DFT results

compound; space group; functional; net spin moment [μB/atom]; measured
Cr5O9; P-1; r2SCAN+U; 0.86; -
Sc2CoNiAl; Imm2; r2SCAN; 0.00; -
Ba20PtRu11O48; Pm; r2SCAN; 0.00; -
Na3Cr2TiSe6; C2/m; r2SCAN; 0.58; -
Mn4GeSe8; R-3m; r2SCAN; 1.08; -
Nb2Mn4Si5; Ibam; r2SCAN; 0.00; -
YMn3Ge2; C2/m; r2SCAN; 0.00; -
PdSbO4; P2/c; r2SCAN; 0.00; -
EuIn2Pb; P4/mmm; r2SCAN; 0.00; -
Sr3P; R-3m; r2SCAN+rVV10; 0.19; -
Ti6Fe5Ni; Cmmm; r2SCAN; 0.17; -
Ni3Pd; Pmm2; r2SCAN; 0.67; Ni0.75Pd0.25 (alloy, Fm-3m): saturation moment per atom = 0.59 μB
K2Cu2Cl5; Ima2; r2SCAN+rVV10; 0.07; -
K3Sr2US6; C2/m; r2SCAN+rVV10; 0.08; -
Ni3Ir; C2/m; r2SCAN; 0.69; -
Sc2ZrRu3Ge3; Amm2; r2SCAN; 0.00; -